* NbCd [Pmma]: SevenNet-l3i5 (machine-learned potential) average volume per atom 19.1 Å³/atom
* B₈N₇As [#42]: HSE06@PBE computed bandgap energy 2.56 eV
* Sr2TaHfO6 [P4/mmm], at 5 GPa: PBEsol DOS within ~0.2 eV of EF 0.215 states/eV per atom
* CuAu-type LiBi: PBE D_calc 7.477 g/cm^3, average distance from each atom to its closest neighbor 3.179 angstrom, lattice parameter a 3.387 angstrom, cell length c 4.180 angstrom, mean distance between the lithium site and the 12 closest atoms 3.248 angstrom [experiment: density 7.43 g/cm³ (tetragonal, X-ray), a = 3.364, c = 4.246 Å (room-temperature powder X-ray diffraction)]
* SnS₂O₆ [#205], in the SnSe₂O₆ lattice: PBEsol computed bandgap energy 1.61 eV
* CaBaSn2O6 [P4/mmm]: r²SCAN conduction-band effective mass 0.22 m0
* ordered W₀.₇₅Mo₀.₂₅O₃ [#25], +1.5% uniaxial strain parallel to [010]: PBE (remark: doubtful: it includes the strain energy of another functional's geometry) E_strained − E_unstrained -0.304 meV atom⁻¹
* ordered AlSe₀.₅S₀.₅, 2D sheet: r²SCAN+D3(BJ) E_vac − E_VBM 6.21 eV